According to HSE06, Na4MoO5 (P21/c) has a theoretical band gap of 4.27 eV.
At the r2SCAN0 level, RbBa4(AsO4)3 (P6_3) shows an ion-clamped dielectric constant of 2.62, a lowest zone-centre optical mode frequency of -37 1/cm and a wavenumber of the highest vibrational mode at the Brillouin zone center with TO–LO splitting of 905 1/cm.
According to a learned potential, quasi-harmonic to first order, on a structure that the potential relaxed and DFT didn't, LuBO3 (C2/c) has an αL (directional avg., 300 K, ML potential) of 6.2 ppm/K, a mean αL (ML potential, 300–1000 K) of 7.7 ppm/K, a mean Grüneisen constant at 300 K using a machine-learned force field of 1.38 and a thermal pressure coefficient at 300 K from a machine-learning potential of 3.41 MPa/K. Experimentally, LuBO3 (R-3c) has a linear thermal expansion coefficient of 11.69 10⁻⁶/K (along c, 293 K, high-temperature powder XRD).
At the r²SCAN level, SnTa2O6 (P-31m) shows a modulus of rigidity of 44 GPa and a Young's modulus of 115 GPa.